formula & symmetry & system & functional & remark & result & experiment \\
\hline
Al$_3$GaN$_4$ & P-43m, no. 215 & - & DFT-LDA & doubtful: it includes the strain energy of another functional's geometry & energy of mixing from GaN and AlN in the F-43m structure -2.776 meV/atom & - \\
RhCu & P-6m2, no. 187 & (11-20) face, 5.3 Å thick film & DFT (PBE) & - & work function 4.58 eV & - \\
NiSi & Pmmn, no. 59 & - & DFT (PBEsol) & - & volume 11.3 Å³ per atom & NiSi (Pnma): volume 12.09 Å³/atom (diffraction) \\
alpha-quartz SiO$_2$ & P3$_2$21, no. 154 & (0001) face, 5.5 Å thick film & DFT (PBE) & - & electron affinity 4.27 eV & SiO2 (amorphous): electron affinity 0.9 eV (300 K, approximate) \\
Tl$_4$Se$_3$S & Fmm2, no. 42 & - & DFT (r2SCAN) & - & electron effective mass 0.24 electron masses & - \\
GeBi$_2$SeTe$_3$ & R3m, no. 160 & sheet, 2-layer & LAK & doubtful & electron affinity 4.09 eV & - \\
Zn$_6$WTeN$_8$ & Pm, no. 6 & - & DFT (PBE) & doubtful: it includes the strain energy of another functional's geometry & energy of mixing from Zn3WN4 and Zn3TeN4 in the Pmn21 structure 2.133 meV/atom & - \\
GaAlN2 & - & (100) film, about 10 Å thick ({11-20} on the underlying hexagonal axes) & TPSS & - & electron affinity 3.43 eV & - \\
TaMoS$_4$ & Pm, no. 6 & - & r2SCAN+rVV10 & - & density of states within about 0.2 eV of the Fermi level 0.402 states/eV per atom & - \\
InTaS$_2$Se$_2$ & P2$_1$/c, no. 14 & (001) face, 9.5 Å thick film & DFT (PBE) & - & ionization energy 4.76 eV & - \\
Pb$_2$HfTiO$_6$ & P4mm, no. 99 & - & DFT (PBEsol) & - & lattice constant a 3.998 Å; density 9.278 g/cm³; mean distance to the nearest neighbour 2.070 Å; mean distance from Hf to its 5 nearest neighbours 2.021 Å & - \\
Si3C2Sn & Cm & - & DFT (r2SCAN) & doubtful & density of states within about 0.4 eV of the Fermi level 0.084 states/eV per atom & - \\
Cd$_2$SSe & R-3m, no. 166 & (11-20) face, 6.0 Å thick film & DFT (PBEsol) & doubtful & density of states within about 0.2 eV of the Fermi level 0.377 states/eV per atom & - \\
FeGa & Pm-3m & (110) surface, 6.1 Å film & DFT (r2SCAN) & - & work function 4.44 eV & - \\
WSeTe & Pnma, no. 62 & sheet, 2-layer & PBE+D3(BJ) & - & cleavage energy 0.58 J/m² & - \\
RhNiAl$_2$ & P4/mmm, no. 123 & - & DFT (PBE) & - & lattice constant a 2.959 Å; lattice constant c 5.871 Å; density 6.962 g/cm³; mean distance to the nearest neighbour 2.539 Å; shortest distance between two atoms 2.522 Å & - \\